crystal  symmetry  system  method  remark  result  experiment
HfMo3Zr2C2N4  Amm2  -  DFT-PBEsol  -  volume per atom 11.0 Å³ per atom  -
SrCuAsF  P4/nmm  -  HSEsol  -  volume per atom 17.6 Å³ per atom  -
tetragonal MgSbSr  I4/mmm  -  PET-OMat-S (machine-learned potential)  -  compression modulus 38 GPa  -
half-Heusler GePtTi  -  -3% biaxial strain in the (110) plane  DFT (r2SCAN)  without LO-TO splitting  top zone-centre optical mode 275 cm-1  -
rhombohedral Br₆Mo  R3̄  -  DFT (LDA)  -  volume per atom 25.8 Å³ per atom  -
orthorhombic AgAuInNi  F222  -  vdW-DF-cx  -  volume per atom 16.2 Å³ per atom  -
cubic LuRu₂  Fd3̄m  -  DFT-PBEsol  -  calculated band gap Eg 0.00 eV  LuRu2 (C14, P63/mmc): band gap = 0 eV (a metal, no gap)
tetragonal GaNSc₂Y  P4/mmm  -  vdW-DF2  -  ρ0λ along c 20.05 10⁻¹⁶ Ω m²  -
Y2SiS  R-3m  -  hybrid DFT (HSE06)  -  formation enthalpy -1.56 eV atom⁻¹  -
trigonal SSe₃SnZr  P3m1  -  RS-DDH  -  calculated band gap Eg 1.29 eV  -
monoclinic As₂Cr  C2/m  +3% uniaxial strain along [001]  DFT-PBEsol  -  lowest optical-branch frequency at the BZ center (negative for an imaginary mode) 129.0 cm-1  -
tetragonal As₂CoLaNi  I4̄m2  -1% uniaxial strain along [001]  MACE-MPA-0 (machine-learned potential)  without LO-TO splitting  top zone-centre optical mode 231 cm-1  -
orthorhombic GeHfO₄  Cmmm  -  mTASK  -  hole effective mass mh* harmonically averaged over directions 1.654 m_e  -
P  Amm2  -  rev-vdW-DF2  -  volume per atom 20.8 Å³ per atom  P (Cmce): volume = 19.03 Å³/atom (293 K, diffraction)
tetragonal Au₂KP₂  I4/mmm  -  HISS  -  volume per atom 19.6 Å³ per atom  -
cubic Rh₃Sb  Pm3̄m  -2.4% biaxial strain in the (001) plane  DFT-PBEsol  -  volume per atom 14.5 Å³ per atom  -